Computed values

- Ge2 Mg1 O6 Zn1 [R3, rhombohedral]: r2SCAN+rVV10 theoretical electronic band gap 3.59 eV
- cristobalite-type BPO4 [I-4]: SCAN theoretical electronic band gap 8.09 eV
- Co2InSb [C2/m], -4.5% biaxial strain in the (100) plane: DFT (PBEsol) theoretical electronic band gap 0.00 eV
- Bi3 Sb1 Se6, free-standing 2D crystal: HSE06+D3(BJ) theoretical electronic band gap 1.25 eV
- Mg5HgSe2Te4 [P3m1]: DFT-LDA theoretical electronic band gap 0.47 eV
- Fe1 Pd3 [R-3m, rhombohedral]: WC theoretical electronic band gap 0.00 eV; vs measured: Fe1 Pd3 (Pm-3m): band gap = 0 eV (a metal, no gap)
- anatase-type SnO<sub>2</sub>, on the lattice of ZrO2: DFT (PBE) theoretical electronic band gap 0.98 eV; vs measured: unstrained SnO2 (tetragonal): band gap = 3.6 eV (bulk value)
- zinc blende BP: hybrid DFT (HSE06) theoretical electronic band gap 2.11 eV; vs measured: band gap = 2.0 eV (300 K)
- Al4 S1 Se2 Te1 [P3m1, trigonal]: PBE0@PBE theoretical electronic band gap 1.99 eV
- Mg4 S1 Te3 [Cm, monoclinic]: DFT (PBEsol) theoretical electronic band gap 1.81 eV
- Ga4 Hg1 S8 Zn1 [C2, monoclinic], at 1.5 GPa: HSE06@PBE theoretical electronic band gap 2.67 eV
- CdZnS2 [P3m1]: hybrid DFT (HSE06) theoretical electronic band gap 2.28 eV